With SevenNet-l3i5 (machine-learned potential), we obtain for rhombohedral CMoW (R3m) an atomic volume of 12.8 Å³ per atom.
Calculations on CoRuAl2 (P4/mmm) (2 + 2 superlattice) with LDA yield an atomic volume of 12.0 Å³ per atom.
With r2SCAN, we obtain for B2 RuSc (Pm-3m) an atomic volume of 16.3 Å³ per atom. In experiments on it, the volume is 16.43 Å³/atom (diffraction).
With PBEsol, we obtain for tetragonal Al2CuRh (P4/mmm) an atomic volume of 13.0 Å³ per atom.
With RPBE, we obtain for hexagonal InSc2 (P63/mmc) an atomic volume of 23.9 Å³ per atom.
With PBEsol, we obtain for layered α-AlLiO2 (at 4.5 GPa) an atomic volume of 7.8 Å³ per atom. In experiments on AlLiO2 (P41212) at ambient pressure, the volume is 10.52 Å³/atom (diffraction).
Calculations on tetragonal CGe5 (I-4m2) with PET-OMAD-S (machine-learned potential) yield an atomic volume of 18.7 Å³ per atom.
With LDA, we obtain for cubic AgNi2Sn (Fm-3m) an atomic volume of 13.8 Å³ per atom.